First-principles data

Si<sub>2</sub>ON<sub>2</sub> (disilicon dinitride oxide) (space group Cmc2<sub>1</sub>, no. 36)
functional: HSE06, of the electrons alone, at long wavelengths
birefringence δ: 0.102
refractive index (RI): 1.769
measured: refractive index 1.74 (at 589 nm, least principal value)

ordered Ba<sub>0.5</sub>Sr<sub>0.5</sub>Y<sub>2</sub>O<sub>4</sub> (space group Pmc2<sub>1</sub>, no. 26)
functional: HSE06, of the electrons alone, at long wavelengths
birefringence δ: 0.034
refractive index (RI): 1.934

Sr<sub>2</sub>Si<sub>5</sub>N<sub>8</sub> (space group Pmn2<sub>1</sub>, no. 31)
functional: r²SCAN, of the electrons alone, at long wavelengths
birefringence δ: 0.020
refractive index (RI): 2.065

K<sub>2</sub>NaInP<sub>2</sub> (space group Ibam, no. 72)
functional: HSE06, of the electrons alone, at long wavelengths
birefringence δ: 0.366
refractive index (RI): 2.400

BaYAgSe<sub>3</sub> (space group Cmcm, no. 63)
functional: r²SCANh, of the electrons alone, at long wavelengths
birefringence δ: 0.130
refractive index (RI): 2.485

La<sub>4</sub>Au<sub>2</sub>O<sub>9</sub> (space group Pbcn, no. 60)
functional: r²SCAN, of the electrons alone, at long wavelengths
birefringence δ: 0.195
refractive index (RI): 2.198

orthorhombic magnesium germanium nitride
functional: r²SCAN, of the electrons alone, at long wavelengths
birefringence δ: 0.044
refractive index (RI): 2.154

La<sub>3</sub>Sc<sub>5</sub>O<sub>12</sub> (space group Ia-3d, no. 230)
functional: HSE06+D3, of the electrons alone, at long wavelengths
birefringence δ: 0.000
refractive index (RI): 1.965

pyrochlore Y<sub>2</sub>Pt<sub>2</sub>O<sub>7</sub>
functional: HSE06, of the electrons alone, at long wavelengths
birefringence δ: 0.000
refractive index (RI): 2.369

LaBiO<sub>2</sub>I<sub>2</sub> (space group P4mm, no. 99)
functional: r²SCAN, of the electrons alone, at long wavelengths
birefringence δ: 0.372
refractive index (RI): 2.345

Li<sub>2</sub>MnTi<sub>3</sub>O<sub>8</sub> (space group P31c, no. 159)
functional: HSE06, on the structure from r²SCAN+U, of the electrons alone, at long wavelengths
birefringence δ: 0.232
refractive index (RI): 2.074

CaHgSi2P4 (space group I-4)
functional: r²SCANh, of the electrons alone, at long wavelengths
birefringence δ: 0.289
refractive index (RI): 3.169

PbGa2O4 (space group Ama2)
functional: r²SCANh, of the electrons alone, at long wavelengths
birefringence δ: 0.041
refractive index (RI): 1.923

Al2TeS2 (space group I41md)
functional: r²SCAN, of the electrons alone, at long wavelengths
birefringence δ: 0.051
refractive index (RI): 2.281

ordered Sc<sub>0.25</sub>Ga<sub>0.75</sub>N (space group Cm, no. 8)
functional: r²SCAN, of the electrons alone, at long wavelengths
birefringence δ: 0.032
refractive index (RI): 2.403

ScGaO<sub>3</sub> (space group C2/m, no. 12)
functional: r²SCAN, of the electrons alone, at long wavelengths
birefringence δ: 0.088
refractive index (RI): 1.961